rhombohedral V2SbS in R3m, rhombohedral | DFT-HSE06 | computed band gap: 0.00 eV
tetragonal Pb3Si5 (lead silicide) in I-42m, tetragonal | DFT-r2SCAN | computed band gap: 0.00 eV
Mg2CdZn2Se5 in R3m, +1.5% biaxial strain in the (0001) plane, other dimensions held | DD-r2SCANH | computed band gap: 2.70 eV
tetragonal HfGeP in P4/nmm, tetragonal | DFT (LDA) | computed band gap: 0.00 eV
triclinic AlIn3P2AsSb in P1, triclinic | TASK | computed band gap: 1.55 eV
Li2CoSnS4 in I-42m | DFT-HSE06 | computed band gap: 2.67 eV; vs lab value: Li2CoSnS4 (monoclinic, Pc): band gap 2.42 eV
cubic Mg-Ir-Cu-Ga compound MgIrCuGa in F-43m, cubic | DFT-r2SCAN | computed band gap: 0.00 eV
tetragonal Mn-Sn-Al compound MnSnAl in P42/mmc, tetragonal, fixed MnGaAl cell | PBEsol+DMFT | computed band gap: 0.00 eV
trigonal Ga2Al2N3P in P3m1, trigonal, +2.4% uniaxial strain parallel to [1-100] | DFT-HSE06 | computed band gap: 0.00 eV
Y2ScAg3 in P4/mmm, on the lattice of Y2ScCu3 | DFT-r2SCAN | computed band gap: 0.00 eV
orthorhombic LaCuC2 (lanthanum copper carbide) in Amm2, orthorhombic | DFT-PBEsol | computed band gap: 0.00 eV
Rb2PbCd2S4 in C2/m | DFT-HSE06 | computed band gap: 2.43 eV
monoclinic Sc7InO12 (scandium indium oxide) in Pm, monoclinic | r2SCAN+rVV10 | computed band gap: 3.15 eV
tetragonal Na2CuAsS4 in I-42m, tetragonal | r2SCAN+SOC | computed band gap: 1.03 eV
monoclinic Ba4O3F2 in C2/m, monoclinic | DFT-HSE06 | computed band gap: 4.20 eV
orthorhombic ZrGeO4 (zirconium orthogermanate) in Cmmm, orthorhombic, -0.75% equibiaxial strain in (001) | r2SCANh | computed band gap: 2.93 eV
trigonal In2GaAl3P6 (indium gallium aluminum phosphide) in P31m, trigonal | DSH | computed band gap: 2.49 eV
tetragonal Pt-Au-Zn compound Pt3AuZn2 in P4/mmm, tetragonal | HISS | computed band gap: 0.00 eV
monoclinic MgBe2Se3 (magnesium beryllium selenide) in Cc, monoclinic | DFT-HSE06 | computed band gap: 3.58 eV
tetragonal Li2InGaTe4 (lithium indium gallium telluride) in I-4, tetragonal, external pressure of 8 GPa | DFT-r2SCAN | computed band gap: 1.95 eV
alpha-PbO2-type GeO2 in Pbcn, -1.5% biaxial strain in the (001) plane | HSEsol | computed band gap: 4.14 eV; vs lab value: unstrained GeO2 (rutile, P42/mnm): band gap 4.68 eV (10 K, optical absorption)
tetragonal Al2PBi in I-42d, tetragonal, -3% uniaxial strain parallel to [001] | DFT-r2SCAN | computed band gap: 0.98 eV
trigonal Li3Ag2AuAt6 in P31m, trigonal | DFT-r2SCAN | computed band gap: 1.23 eV
tetragonal Ba2Sc2O5 (barium scandium oxide) in P4/mmm, tetragonal, external pressure of 6 GPa | WC | computed band gap: 1.59 eV
trigonal Ba2ZnF6 (barium zinc fluoride) in P-3m1, trigonal, -1.5% uniaxial strain parallel to [0001] | DFT-PBEsol | computed band gap: 5.84 eV
hexagonal tricobalt nitride, -1.5% equibiaxial strain in (11-20) | DFT-HSE06 | computed band gap: 0.00 eV
trigonal Hf2ZrSe2Te4 in P3m1, trigonal, -0.8% uniaxial strain parallel to [11-20] | HSE06+D3(BJ) | computed band gap: 0.00 eV
Ti2Mo2S5Te3 in P3m1, +0.75% uniaxial strain along [1-100] | HSE12s | computed band gap: 0.00 eV
rhombohedral SrSiF in R-3m, rhombohedral | DFT-HSE06 | computed band gap: 0.87 eV
Ag2TlPBr6 in R-3 | DFT-HSE06 | computed band gap: 2.60 eV
tetragonal Sc-Hf-Cd compound Sc4HfCd in P4/mmm, tetragonal | HISS | computed band gap: 0.00 eV
rhombohedral Pb4CdSTe4 in R-3m, rhombohedral, external pressure of 6 GPa | DFT (LDA) | computed band gap: 0.19 eV